DFT results

In the lab, CH6N4O4 (P21/c) at ambient pressure shows a volume of 9.09 Å³/atom (296 K, diffraction). Within PBEsol+D3, CH6N4O4 (P21/c) (under 8 GPa) is found to have a volume per atom of 6.7 A^3/atom.